DFT results

crystal  space group  observed  functional  volume [Å³/atom]
Cs14Cu11O13  C2  -  r²SCAN  27
V13Al3  Pm-3m  -  r²SCAN  14
Mn2FeZn  I-4m2  -  r²SCAN  13
GaS  Pnnm  GaS (P63/mmc): volume 21.57 Å³/atom (diffraction)  r²SCAN  23